Within HISS, CuRh2Ir2 [Cm] (at a pressure of 10 GPa) is found to have a DOS within ~0.2 eV of EF of 0.683 states/eV per atom.
platinum monoboride [P63/mmc] was studied in r2SCAN, where its DOS within ~0.2 eV of EF equals 0.449 states/eV per atom and its mean Fermi velocity ⟨vF⟩ equals 5.852 10⁵ m/s.
Within r2SCAN+D3(BJ), TiSnS2Se2 [Pm] (at 4 GPa) is found to have a DOS within ~0.2 eV of EF of 0.198 states/eV per atom.
AgAu [R-3m] was studied in PBEsol, where its DOS within ~0.2 eV of EF equals 0.272 states/eV per atom, its mean Fermi velocity ⟨vF⟩ equals 13.44 10⁵ m/s, its ħω_p (directional average) equals 8.803 eV, its free-carrier plasma energy in the ab plane equals 8.982 eV, its c-axis unscreened plasma energy equals 8.433 eV and its orientationally averaged ρλ figure of merit equals 8.600 10⁻¹⁶ Ω m². Experiment gives Au0.5Ag0.5 (alloy, Fm-3m) a plasma energy of 9.02 eV (film, Drude term of a Drude plus two-critical-point model).